Computed values

[GW (G0W0@PBE)] ordered Hf0.5Ti0.5O2 (#115), at the lattice parameters of HfZrO4: computed band gap = 3.5 eV; vs experiment: Hf0.5Ti0.5O2 (orthorhombic, Pbcn): optical gap 3.42 eV (film, as deposited, indirect allowed transition, XPS Hf:Ti 0.48:0.52, optical absorption)
[PBE] CaZn3O4 (#8): E_form = -1.7 eV/atom
[PBEsol] KCrAs2O7 (#5), -4.5% biaxial strain in (001), no Poisson relaxation: magnetic moment per atom = 0.3 Bohr magnetons per atom
[GLLB-SC] ordered W0.5Mo0.5S1.5Se0.5 (#156), (0001) in-plane biaxial strain of -1.5%: computed band gap = 1.2 eV
[HSE06] Cu3TeS3Cl (#160), [1-100]–[11-20] shear strain: +1.5%: computed minimum vertical band gap = 1.810 eV
[WC] MgGdFe4 (F-43m) (remark: not the ground state): computed band gap = 0.0 eV
[HSE06] zirconium silicon telluride (#129), +1% biaxial strain in (100), no Poisson relaxation: computed band gap = 0.0 eV
[MACE-MPA-0 (machine-learned potential)] ordered Si0.5Ge0.25Sn0.25 (#115) (remark: without LO-TO splitting): highest-frequency Γ mode without LO–TO splitting = 320 cm^-1
[PET-OMat-S (machine-learned potential)] Ir3Cu4Al5 (#35) (remark: without LO-TO splitting): highest-frequency Γ mode without LO–TO splitting = 385 cm^-1
[PBE] Cu3BrI2 (#8), ordered Cm structure: CBM effective mass = 0.15 m_e
[PET-MAD-S 1.6 (machine-learned potential)] PtPd2Cd (#12), +2.25% biaxial strain in (100), no Poisson relaxation: mean in-plane stress (negative in compression) = 6.592 GPa
[r²SCAN] Ba2YInSe5 (#36), (001) in-plane biaxial strain of +3%: lattice parameter along the a axis = 4.417 Å, unit-cell parameter b = 19.57 Å, c = 13.05 Å, density = 5.140 g/cm3, mean distance to the closest neighbouring atom = 2.822 Å, shortest Se–X distance (X in the first shell) = 2.531 Å; vs experiment: Ba2YInSe5 (Cmc21): a = 4.252, b = 18.74, c = 13.271 Å (153 K, diffraction, on the paper's own axes)